Computed values

crystal & symmetry & system & theory & remark & highest optical phonon frequency at Γ [1/cm] & experiment \\
\hline
orthorhombic Mg$_2$GeO$_4$ & Imma, #74 & -1% uniaxial strain along [001] & PBEsol & without LO-TO splitting & 775 & unstrained Mg2GeO4 (Fd-3m): highest zone-centre phonon = 777 cm⁻¹ (powder, Raman) \\